Computed values

Calculations on β′-MoO3 (4.5 GPa) with DFT-r2SCAN yield a lattice constant a of 7.216 Å, a lattice constant b of 7.235 Å, a lattice constant c of 10.12 Å, a density of 4.928 g/cm³, a mean distance to the nearest neighbour of 1.756 Å and a shortest distance from Mo to its first shell of neighbours of 1.736 Å. In experiments on MoO3 (P21/c), a = 7.425 Å (neutron powder diffraction, on the paper's own axes). In experiments on MoO3 (rhombic, Pnma) at ambient pressure, the density is 4.7 g/cm³.
Calculations on Mn5B2 in C2/c (+3% uniaxial strain along [010]) with DFT-r2SCAN yield a magnetic moment of 2.22 μB per atom.
With PET-MAD-S 1.6 (machine-learned potential), we obtain for Cr4CP3 in C2 (12 GPa) a volume of 10.3 Å³ per atom.
With HSE06+D3, we obtain for GeI3 in R-3 a volume of 46.6 Å³ per atom.
Calculations on MoPtAgAl in F-43m with DFT-HSE06 (remark: doubtful: the cell is unstable against strain in DFT) yield an elastic constant C11 of 171.6 GPa, an elastic constant C12 of 176.3 GPa and an elastic constant C44 of 91.60 GPa.
Calculations on Rh2MnGa in Fm-3m (constrained to the Co2MnGa lattice) with AM05 yield a magnetic moment of 1.01 μB per atom.
Calculations on CdGeO3 in Pnma (constrained to the CdSnO3 lattice) with DFT-r2SCAN yield a theoretical smallest direct gap of 0.492 eV.
With DFT (LDA), we obtain for HgZnSSe in R3m an elastic constant C44 of 19.66 GPa, a Poisson's ratio (Hill average) of 0.354, a longitudinal speed of sound in a polycrystal of 3.730 km/s, a transverse speed of sound in a polycrystal of 1.771 km/s and an elastic Debye temperature of 208.3 K.
With DFT-r2SCAN, we obtain for HfNb2P in Cmcm (biaxial ε∥ = +4.5%, (001) plane) a lattice constant a of 3.662 Å, a lattice constant b of 10.34 Å, a lattice constant c of 7.758 Å, a density of 8.940 g/cm³, a mean distance to the nearest neighbour of 2.643 Å and a shortest distance from Nb to its first shell of neighbours of 2.570 Å.
With PBEsol+D3(BJ), we obtain for InAl2NAs2 in P3m1 (remark: doubtful: it includes the strain energy of another functional's geometry) a formation energy of -0.15 eV per atom.
Calculations on Sr3Ge2O7 in I4/mmm (-1.5% uniaxial strain along [110]) with TPSS yield a theoretical smallest direct gap of 2.462 eV.
With rMS-RPBEl, we obtain for YIr2P2 in P4/nmm a density of states within about 0.2 eV of the Fermi level of 0.355 states/eV per atom.